Simulation summary

HfSe₂S (#11) by r²SCAN+rVV10 -> mass per unit volume 6.86 g/cm^3, decomposition energy (negative if stable) -6 meV/atom, atomization energy per atom 5.06 eV per atom
Sn4Se3S (Pm) by HSE06+D3 -> calculated E_g 0.82 eV; vs measured: Sn4Se3S (alloy, Pnma): band gap 0.99 eV (77 K)
MoVKCl₆ (#1) by r²SCAN+U+rVV10 -> mass per unit volume 2.70 g/cm^3
antiperovskite PbBa₃N, spin polarisation off by GGA-PBE -> V/N 34.7 Å^3/atom
NaVO3 (C2/c) by r²SCAN -> calculated lowest direct bandgap 2.66 eV
Nb₃KO₆ (#189) by r²SCAN -> net magnetization 0.00 Bohr magnetons per atom
PdSrSi (#198) by r²SCAN -> V/N 23.2 Å^3/atom
Ba2UTiO6 (Immm) by r²SCAN+U -> ΔH_f -3.42 eV per atom
LuOCl (#129) by r²SCAN+D4 -> V/N 15.9 Å^3/atom
DySiS₃ (#148) by r²SCAN+rVV10 -> mass per unit volume 4.06 g/cm^3, decomposition energy (negative if stable) 74 meV/atom
Fe₃MnAs₄ (#6) by r²SCAN -> mass per unit volume 7.37 g/cm^3, decomposition energy (negative if stable) 38 meV/atom, atomization energy per atom 3.74 eV per atom, Fermi-level density of states 0.29 per eV per atom
CuCd(OH)4 (P21) by r²SCAN+D4 -> V/N 8.9 Å^3/atom
NaHF₂ (#62), spin polarisation off by GGA-PBE -> mass per unit volume 1.49 g/cm^3, atomization energy per atom 3.63 eV per atom; vs measured: NaHF2 (R-3m): density 2.14 g/cm³
FeCoCa₂O₆ (#14), transition: Curie by PBE+U linear response, mean field -> MFA Curie temperature from linear-response J_ij 553 K
zircon-type TaBO₄ by r²SCAN+rVV10 -> mass per unit volume 8.05 g/cm^3, decomposition energy (negative if stable) -89 meV/atom, atomization energy per atom 7.33 eV per atom; vs measured: density 7.86 g/cm³ (behierite)
Sc₂HgLi₂Te₅ (#160) by r²SCAN+rVV10 (remark: without LO-TO splitting) -> top zone-centre optical mode 319 cm-1
EuHI (#129) by r²SCAN+rVV10 -> net magnetization 2.33 Bohr magnetons per atom
FeCoF₆ (#13) by r²SCAN+U -> ΔH_f -2.38 eV per atom
Al₂ScYO₆ (#26) by GGA-PBE -> ΔH_f -3.25 eV per atom
Pt₂Si (#225) by r²SCAN -> ΔH_f -0.76 eV per atom; vs measured: Pt2Si (I4/mmm): formation enthalpy -190 kJ/mol (298.15 K, calorimetry)
NiCs₂F₅ (#123) by r²SCAN+U -> ΔH_f -2.57 eV per atom
Co₂Sr₃O₅ (#12) by r²SCAN+U -> site magnetic moment (max.) 2.40 μ_B, magnetic polarization J 0.00 T, ferromagnetic stabilization energy relative to the lowest competing magnetic order -46.5 meV per magnetic atom
Al₂HgSe₄ (#121) by HSEsol -> net magnetization 0.00 Bohr magnetons per atom
Mn2MoAl (Fm-3m), double counting: fixed, kelvin: 600 by PBEsol+DMFT at 600 K with a fixed double counting -> magnetic-ion contribution to the states at the poorer edge of the DMFT gap (0 if there is no gap or a wide band sets it) 0.0 %